With r2SCAN+U, we obtain for Mg4TiO5 [P2/c] an atomic volume of 10 Å^3/atom.

With PBEsol, we obtain for Dy3Mg13 [Pm-3m] an atomic volume of 24 Å^3/atom.

Calculations on Cs₂Au₃Br [P3̄m1] with rev-vdW-DF2 yield an atomic volume of 36 Å^3/atom.

Calculations on CaRuIr [Imma] with r²SCAN yield an atomic volume of 18 Å^3/atom.

With r²SCAN, we obtain for Dy3LuO6 [Ia-3] an atomic volume of 15 Å^3/atom.

Experiment gives Ti2O3 (R-3c) a volume of 10.53 Å³/atom (diffraction). Calculations on Th2S3-type Ti2O3 [Pnma] with r²SCAN yield an atomic volume of 9 Å^3/atom.

Calculations on MgIn₂SiP₄ [I4̄] with r2SCAN+rVV10 yield an atomic volume of 23 Å^3/atom.

Calculations on CoPd₂Cu [P6̄m2] with r²SCAN yield an atomic volume of 13 Å^3/atom.

With r2SCAN+rVV10, we obtain for Cs₂CdSn [Cmcm] an atomic volume of 45 Å^3/atom.

Calculations on Pd₂ThS₄ [I4₁/a] with r²SCAN yield an atomic volume of 20 Å^3/atom.

With r²SCAN, we obtain for AgGeAsSe₃ [Cc] an atomic volume of 24 Å^3/atom.

With r2SCAN+rVV10, we obtain for Bi₁₃Sb₂ [P3̄m1] an atomic volume of 34 Å^3/atom.

With r²SCAN, we obtain for KFe2Al3Te2 [P2/c] an atomic volume of 22 Å^3/atom.

Calculations on Sc₂CN [R3̄m] with r²SCAN yield an atomic volume of 12 Å^3/atom.

In the lab, GeTe (Fm-3m) shows a volume of 26.81 Å³/atom (diffraction). With r2SCAN+rVV10, we obtain for cubic GeTe [Fm3̄m] an atomic volume of 26 Å^3/atom.

With r²SCAN, we obtain for LuHf₃C₄ [Cmmm] an atomic volume of 13 Å^3/atom.

Calculations on Zn₃InAlO₆ [R3m] with r²SCAN yield an atomic volume of 11 Å^3/atom.

Calculations on Cu₄Co₃AlO₈ [P6₃/mmc] with r2SCAN+U yield an atomic volume of 10 Å^3/atom.

With r²SCAN, we obtain for In₁₄O₁₅ [Cm] an atomic volume of 18 Å^3/atom.

With r2SCAN+rVV10, we obtain for IrAsS [Pca21] an atomic volume of 16 Å^3/atom.

Calculations on PaNb3O10 [P6/mmm] with r2SCAN+rVV10 yield an atomic volume of 13 Å^3/atom.

With r²SCAN, we obtain for Ca3Mg2Cu2Sb4 [P-3m1] an atomic volume of 25 Å^3/atom.

With r²SCAN, we obtain for DyMgSn [I4/mmm] an atomic volume of 25 Å^3/atom.

Calculations on GaWN₃ [Cc] with r²SCAN yield an atomic volume of 17 Å^3/atom.

Calculations on chalcopyrite LiAlTe₂ with r2SCAN+rVV10 yield an atomic volume of 30 Å^3/atom.

With r²SCAN, we obtain for Ba₂Ca₂Zn₃As₃F₅ [P4/nmm] an atomic volume of 19 Å^3/atom.

With r²SCAN, we obtain for MnFe₃Ga [P2₁/m] an atomic volume of 13 Å^3/atom.

Calculations on Nb4MoSiP2 [I4/mcm] with r²SCAN yield an atomic volume of 15 Å^3/atom.

Calculations on BiInS3 [P21/m] with r2SCAN+rVV10 yield an atomic volume of 25 Å^3/atom.

As measured, Ta2Se (P4/nmm) has a volume of 18.67 Å³/atom (diffraction). Calculations on Ta₂Se [P4/nmm] with r²SCAN yield an atomic volume of 20 Å^3/atom.

With r2SCANh, we obtain for PrWN₃ [Pna2₁] an atomic volume of 13 Å^3/atom.

Calculations on ordered HgAs₀.₅P₁.₅ [P2₁] with r2SCAN+rVV10 yield an atomic volume of 24 Å^3/atom.